Calculated properties

## LaIrGe3 [I4mm]
DFT (r2SCAN) results
electric field gradient V_zz at La: 1.02 ×10²¹ V/m²
quadrupole asymmetry parameter for lanthanum: 0.00
size of the La NMR quadrupolar coupling C_Q: 5.10 MHz
highest-frequency La NQR line: 1.09 MHz

## NaCaAlSi2O7 [Cmm2, No. 35]
DFT (r2SCAN) results
computed E_g^dir: 5.70 eV

## Ti4SnGeN2 [P-6m2, No. 187]
DFT (r2SCAN) results
electric field gradient V_zz at N: 0.04 ×10²¹ V/m²

## ZnGe(PO4)2 [C2/m]
DFT (r2SCAN) results
ratio of bulk modulus to shear modulus: 1.33
longitudinal sound velocity: 6.45 km/s
transverse elastic wave velocity v_t: 3.95 km/s
Debye sound velocity v_D: 4.36 km/s
Debye temperature: 589 K
minimal lattice thermal conductivity (k_min): 1.6 W/m-K

## Li2CdUSe4 [P2/m]
DFT (r2SCAN) results
Cd 4d PDOS per atom integrated over occupied states: 10
normalized first moment of the occupied Cd 4d projected density of states about the VBM: -8.82 eV
U 6d PDOS per atom integrated over occupied states: 2.4
U 5f PDOS per atom integrated over occupied states: 2.9
normalized first moment of the occupied U 5f projected density of states about the VBM: -1.00 eV
Se 4p PDOS per atom integrated over occupied states: 4.8

## intermetallic La4Ir2Sn [Cmcm, No. 63]
DFT (r2SCAN) results
electric field gradient V_zz at Sn: -11.7 ×10²¹ V/m²
quadrupole asymmetry parameter for tin: 0.42

## intermetallic WMn3Pd12 [P4/mmm, No. 123]
DFT (r2SCAN) results
electric field gradient V_zz at W: -0.80 ×10²¹ V/m²
quadrupole asymmetry parameter for tungsten: 0.00

## BiGa2Al(BO3)4 [C2, No. 5]
DFT (r2SCAN) results
bandgap pressure coefficient α_P: 26.7 meV/GPa
computed derivative of the band gap with respect to ln V: -4.93 eV
computed direct band gap deformation potential ∂E_g,dir/∂ln V: -4.64 eV
B: 185 GPa

## ScRu2IrC [P4/mmm]
DFT (r2SCAN) results
average QTAIM charge of Sc: 1.65 e
average QTAIM charge of Ru: -0.10 e
average QTAIM charge of Ir: -0.48 e
average QTAIM charge of C: -0.98 e

## Ba2CrTaO6 [P63/mmc]
r2SCAN+U results
ratio of bulk modulus to shear modulus: 1.62
longitudinal sound velocity: 6.12 km/s
transverse elastic wave velocity v_t: 3.56 km/s
Debye sound velocity v_D: 3.95 km/s
Debye temperature: 494 K
minimal lattice thermal conductivity (k_min): 1.3 W/m-K

## MgIn5Sn [P4/mmm]
DFT (r2SCAN) results
electric field gradient V_zz at Mg: 0.06 ×10²¹ V/m²
quadrupole asymmetry parameter for magnesium: 0.00
size of the Mg NMR quadrupolar coupling C_Q: 0.304 MHz
highest-frequency Mg NQR line: 0.091 MHz
electric field gradient V_zz at Sn: 3.32 ×10²¹ V/m²
quadrupole asymmetry parameter for tin: 0.00

## TbGaTeO6 [P312, No. 149]
DFT (r2SCAN) results
density-of-states mass of conduction electrons: 0.47 mₑ
N_c at 300 K: 8e+18 per cm³
CB1–CB2 separation: 3.15 eV
hole eff. mass: 5.6 mₑ
hole DOS effective mass: 14 mₑ
N_V (300 K): 1.3e+21 per cm³

## Y5Ge2O12 [C2/m, No. 12]
DFT (r2SCAN) results
remark: metallic, and in good metals electrons carry most of the heat
ratio of bulk modulus to shear modulus: 2.23
longitudinal sound velocity: 7.06 km/s
transverse elastic wave velocity v_t: 3.74 km/s
Debye sound velocity v_D: 4.18 km/s
Debye temperature: 533 K
minimal lattice thermal conductivity (k_min): 1.5 W/m-K

## calcioaravaipaite (Ca2PbAlF9)
r2SCAN+rVV10 results
volume: 12.9 Å³ per atom
lab value: volume = 13.36 Å³/atom (diffraction)

## intermetallic ScMo [P4/nmm, No. 129]
DFT (r2SCAN) results
nearest-neighbour Mo–Mo distance: 2.67 Å
first-neighbor distance r(Sc–Mo): 2.88 Å

## Sr6Nb2O11 (strontium niobium oxide) [P1, No. 1]
DFT (r2SCAN) results
E_form: -3.15 eV atom⁻¹

## Ca2Ni6P5 (calcium nickel phosphide) [I4/mmm, No. 139]
DFT (r2SCAN) results
real relative permittivity (n² − k²) at 633 nm: 1.4
optical dielectric constant (imaginary part, 633 nm): 11

## intermetallic ZrNbMn4 [R3m, No. 160]
DFT (r2SCAN) results
magnetic moment on the zirconium atom: -0.43 Bohr magnetons
magnetic moment on the niobium atom: -0.88 Bohr magnetons

## In2NbCl4F2 [C2/m]
r2SCAN+rVV10 shifted to the HSE06 gap results
index of refraction at 589 nm for light polarized 40° from the c-axis: 2.02
refractive index at 589 nm nearly normal to the ac plane: 2.19
index of refraction at 589 nm along a principal axis tilted 32° from a: 2.25

## ZrFe6Ge6 (zirconium iron germanide) [Immm, No. 71]
DFT (r2SCAN) results
electric field gradient V_zz at Zr: -3.99 ×10²¹ V/m²
quadrupole asymmetry parameter for zirconium: 0.18
size of the Zr NMR quadrupolar coupling C_Q: 17.0 MHz
highest-frequency Zr NQR line: 5.06 MHz

## LiUO2(BO3) [P2_1/c, No. 14]
r2SCAN shifted to the HSE06 gap results
refractive index along a* (λ = 589 nm): 1.86
refractive index n_c at 589 nm: 1.90
refractive index at 589 nm for light polarized along b: 1.91

## BiMgRuO6 [P-31c]
DFT (r2SCAN) results
electric field gradient V_zz at O: -8.87 ×10²¹ V/m²
quadrupole asymmetry parameter for oxygen: 0.56
size of the O NMR quadrupolar coupling C_Q: 5.49 MHz
highest-frequency O NQR line: 1.56 MHz

## K2NaCaCl5 (potassium sodium calcium chloride) [Cmc2_1, No. 36]
r2SCAN+rVV10 results
electric field gradient V_zz at Na: -1.08 ×10²¹ V/m²
quadrupole asymmetry parameter for sodium: 0.88
size of the Na NMR quadrupolar coupling C_Q: 2.73 MHz
highest-frequency Na NQR line: 1.53 MHz
electric field gradient V_zz at Ca: 1.55 ×10²¹ V/m²
quadrupole asymmetry parameter for calcium: 0.74

## intermetallic NbPd12Cu6 [R-3, No. 148]
DFT (r2SCAN) results
electric field gradient V_zz at Nb: -1.63 ×10²¹ V/m²
quadrupole asymmetry parameter for niobium: 0.00
size of the Nb NMR quadrupolar coupling C_Q: 12.6 MHz
highest-frequency Nb NQR line: 2.10 MHz
electric field gradient V_zz at Cu: 0.80 ×10²¹ V/m²
quadrupole asymmetry parameter for copper: 0.63